We ran MACE-MPA-0 (machine-learned potential) on Hf2 Nb1 O6 [P-3m1] and found that its V/N is 10.8 Å³/atom.

We ran PET-OMat-S (machine-learned potential) on Al5 As2 P1 Sb2 [R3m] and found that its V/N is 25.5 Å³/atom.

When Cl1 K2 P1 Rb2 [R-3m] is calculated with PET-OMat-S (machine-learned potential), the V/N is 43.4 Å³/atom.

We ran PBEsol on a two-dimensional crystal of Br1 P1 Zn2 (+1.5% uniaxial strain along a shortest lattice vector) and found that its strain energy is 1.151 meV/atom and its uniaxial membrane stress (negative in compression) is 0.788 N/m.

We ran MACE-MPA-0 (machine-learned potential) on AgCu11Al4 [P-4m2] and found that its V/N is 12.9 Å³/atom.

We ran PBE+rVV10L on B2NSb [P-6m2] and found that its E_f is 1.62 eV/atom.

When beta-quartz SiO2 (+2% biaxial strain in the (11-20) plane, other dimensions held) is calculated with r²SCAN, the conduction-band effective mass is 0.52 m_0. Experimentally, SiO2 (amorphous) has an electron mass of 0.5 m_e (film, tunnelling effective mass, thermally grown thin oxide, Fowler-Nordheim tunnelling).

When S2 Se4 Sn3 [C2/m] is calculated with PBE+D3(BJ), the distance from tin to the closest atom in its first coordination shell is 2.598 Å and the longest Sn–neighbour distance in the first coordination sphere is 2.725 Å.

We ran PET-OMat-S (machine-learned potential) on N1 Ta1 [P-62m] and found that its bulk modulus is 308 GPa. In experiments on N1 Ta1 (P-62m), the bulk modulus is 288 GPa (powder, synchrotron X-ray diffraction in a diamond anvil cell).

When wurtzite AlN is calculated with CHGNet 0.3.0 (machine-learned potential), the C44 is 69.95 GPa, the Poisson's ratio (Voigt–Reuss–Hill average) is 0.354, the empirical-model Hv is 10.56 GPa, the longitudinal acoustic velocity (polycrystalline average) is 9.834 km s⁻¹, the polycrystalline shear wave velocity is 4.673 km s⁻¹ and the Debye temperature from elastic constants is 712.0 K. In the lab, it shows a C44 of 118 GPa, a Poisson's ratio of 0.24 (ceramic), a Knoop hardness of 1200 kgf/mm² (wurtzite, 300 K), a longitudinal speed of sound of 10.4 km/s, a transverse speed of sound of 6.396 km/s (single crystal, average of measured single-crystal elastic constants) and a Debye temperature of 1150 K (298 K).

We ran PBE on C2 Co1 Lu2 Rh1 [Pmmm] (+0.75% biaxial strain in the (100) plane) and found that its average DOS within approximately ±0.2 eV of the Fermi level is 0.559 states/eV per atom.

When In1 Nb1 O6 Sn2 [P4/mmm] is calculated with SevenNet-0 (machine-learned potential), the E_f is -1.60 eV/atom.